Simulation summary

PBEsol gives MgBaLi2P2O8 in P-3, #147 a ΔH_f of -2.7 eV per atom.
RPBE predicts that Cd6S4TeSe in C222, #21 (remark: doubtful: it includes the strain energy of another functional's geometry) has a ΔH_f of -0.6 eV per atom.
PBE gives VTi5O10 in Amm2, #38 a mean density of states in a window of roughly ±0.4 eV centred on E_F of 0.567 states/eV per atom, a spin polarization P close to the Fermi level of 61.01 % and a maximum atom-resolved spin moment of 1.955 Bohr magnetons.
PBE0@PBE predicts that the (100) surface of Zn5S4Se in Imm2 (5.7 Å film) has an ionisation energy of 7.1 eV.
PET-OMAD-S (machine-learned potential) predicts that ordered Sn0.1Si0.4Ge0.5 in Cm, #8 has a ΔH_f of 0.0 eV per atom.
rSCAN gives the (010) facet of GaIn2P3 in Imm2, #44 (thickness t = 6.1 Å) (remark: doubtful: it includes the strain energy of another functional's geometry) a specific surface energy of 0.8 J/m2.
PBE predicts that neutral tungsten on the niobium site in W2Nb in I4/mmm, #139 (27-atom simulation cell, -1.6% equibiaxial strain parallel to (001)) has an average nearest-neighbor outward relaxation at the defect site of -0.016 Å and a maximum host-atom displacement Δr_max of 0.016 Å.
PBE predicts that γ-TaNO has a calculated E_g^dir of 2.483 eV. In experiments on it, the smallest direct gap is 2.59 eV (powder, optical).
r2SCAN predicts that HfZr2CN2 in P3m1 has a mean density of states in a window of roughly ±0.4 eV centred on E_F of 0.288 states/eV per atom.
PBE gives the (001) surface of Ni in Fm-3m (8.8 Å film) a magnetic moment per atom of 0.7 Bohr magnetons per atom.
r2SCAN predicts that the (111) facet of L12 Ni3Ti (thickness t = 4.1 Å) has a mean nearest-neighbour (NN) spacing of 2.409 Å, a distance between the top and bottom atomic planes of the slab of 1.973 Å and a shortest interatomic distance of 2.409 Å.
PBEsol gives Mg2Si2As3P in C2 a cell volume per atom of 23 Å3/atom.
r2SCAN predicts that Hf substituting for Ti in C54 TiSi2 in Fddd (1 in 12) (remark: doubtful: it includes the strain energy of another functional's geometry) has a substitution energy E_sub of 0.4 eV.
vdW-DF predicts that Mn2CaSe4 in Fd-3m, #227 (remark: not the ground state) has a calculated band gap E_g of 0.0 eV.
HSE06 gives the (11-20) facet of ordered AlP0.75As0.25 in R3m, #160 (thickness t = 9.8 Å) a conduction band minimum below the vacuum level of 4.5 eV.
PBEsol gives germanium at the aluminum position (site 1 of 2) in rhombohedral aluminium carbide (1/16 substitution) (remark: doubtful) a total spin magnetic moment of the cell of 0.121 Bohr magnetons and a maximum atom-resolved spin moment of 0.003 Bohr magnetons.
PBE gives the (10-10) facet of wurtzite boron nitride (thickness t = 6.6 Å) (remark: doubtful: it includes the strain energy of another functional's geometry) a specific surface energy of -0.6 J/m2.
PBE predicts that the (11-20) facet of ordered AlP0.5As0.5 in R3m, #160 (thickness t = 5.9 Å) has a calculated E_g^dir of 0.356 eV.
PBEsol gives SiO2 in P-1 a calculated maximum bandgap in the neighbourhood of the Fermi energy of 5.674 eV and a calculated energy gap between occupied and unoccupied states of 5.674 eV. In experiments on SiO2 (hexagonal, P3121), the band gap is 8.9 eV (direct).
LDA gives antimony at the iron position in CdI2-type ferrous bromide (doped with 11.1% antimony) a mean density of states in a window of roughly ±0.4 eV centred on E_F of 0.641 states/eV per atom, a spin polarization P close to the Fermi level of -99.77 %, a total spin magnetic moment of the cell of 31 Bohr magnetons and a maximum atom-resolved spin moment of 3.271 Bohr magnetons.
LDA gives the (11-20) facet of rhombohedral bismuth (thickness t = 4.6 Å) a mean density of states in a window of roughly ±0.2 eV centred on E_F of 0.349 states/eV per atom.
PBE gives MoTaSSe3 in P3m1, #156 a mean density of states in a window of roughly ±0.4 eV centred on E_F of 0.356 states/eV per atom.
MACE-MPA-0 (machine-learned potential) predicts that ZnCd2MgS4 in P3m1, #156 has a cell volume per atom of 24 Å3/atom.
HSE06@PBE predicts that the (110) facet of magnesia (thickness t = 8.9 Å) has a conduction band minimum below the vacuum level of 2.3 eV. Experimentally, MgO (rocksalt, Fm-3m) has an electron affinity of 0.85 eV (300 K).
MACE-MPA-0 (machine-learned potential) predicts that a neutral vacancy on the silicon sublattice (next to 2 Ge and 2 Si) in GeSi2 in C2/m, #12 (Ge-rich case, periodic cell with 36 atoms) has an E_form of 2.3 eV.
LDA gives the (001) facet of gamma-CuTi (thickness t = 17.5 Å) a vacuum work function of 3.6 eV.
MS2 gives Li2ClBr in P3m1 a calculated band gap E_g of 5.9 eV.
PBE+D3(BJ) gives Ga2CS in R3m, #160 (remark: doubtful: it includes the strain energy of another functional's geometry) a ΔH_f of -0.1 eV per atom.
PBEsol predicts that the (100) facet of NbHfO4 in I-4m2, #119 (thickness t = 7.9 Å) has a mean nearest-neighbour (NN) spacing of 1.949 Å, a distance between the top and bottom atomic planes of the slab of 6.701 Å and a shortest interatomic distance of 1.857 Å.
LDA gives PtNi3 in Cmmm (remark: doubtful) a magnetic moment per atom of 0.6 Bohr magnetons per atom. As measured, Ni0.75Pt0.25 (alloy) has a saturation moment per atom of 0.44 μB.
PBE predicts that the (100) facet of Y2Si3N4O3 melilite (thickness t = 7.6 Å) has an ionisation energy of 4.3 eV.
HSE06+D3(BJ)-ATM predicts that the (11-20) facet of ordered ZnS0.5Se0.5 in P3m1, #156 (thickness t = 5.9 Å) has a conduction band minimum below the vacuum level of 3.2 eV.